Calculated properties

* ScCrTeO6 (P321): HSE06 calculated minimum direct energy gap 4.53 eV, D_calc 5.34 g/cm³, formation energy with respect to competing phases 7 meV per atom
* CaCuF4 (I4/mcm): r2SCAN+U D_calc 4.00 g/cm³, formation energy with respect to competing phases -13 meV per atom
* BiSb3S6 (P21/m): HSE06 calculated minimum direct energy gap 1.51 eV, calculated SOC-corrected band gap 1.24 eV
* La2Zr2O7 (Fd-3m): r2SCANh average volume per atom 14 Å³ per atom [measured: volume 14.26 Å³/atom (diffraction)]
* Mn2AlCr3S8 (R-3m): HSE06 calculated minimum direct energy gap 2.49 eV
* Ti4VGe3 (I4/mcm), (101) facet: r2SCAN γ_surf 1.9 J m⁻²
* Mg3PtAg2 (P-3m1), compare: mixture: RPBE against the same mixture relaxed again RPBE formation energy with respect to the mixture of competing phases 2 meV per atom
* BaSF (C2/m): DD-RSH-CAM bandgap calculated with the DD-RSH-CAM functional 4.91 eV [measured: band gap 2.7 eV (optical reflectance)]
* Cs2Ba2O3 (P21/c): r2SCAN enthalpy of formation -2.0 eV/atom
* ZrWTc2 (Fm-3m), (110) facet: r2SCAN γ_surf 2.8 J m⁻²
* YWC2 (Pnma): r2SCAN net magnetic moment μ 0.0 μB/atom
* Sr3Ga2O6 (I4/mmm), (001) facet: r2SCAN+rVV10 valence band maximum below the vacuum level 4.3 eV
* silver(I,III) oxide (AgO) (P42/mmc): r2SCAN average volume per atom 15 Å³ per atom [measured: AgO (C2/c): volume 13.33 Å³/atom (diffraction)]
* Hg2SnSe4 (I-4): r2SCAN+rVV10 calculated bandgap energy 0.6 eV
* HgZn2SeS2 (Cmc21): G0W0 with spin-orbit coupling calculated bandgap energy 2.0 eV
* MgPtO3 (R3c): r2SCAN enthalpy of formation -1.6 eV/atom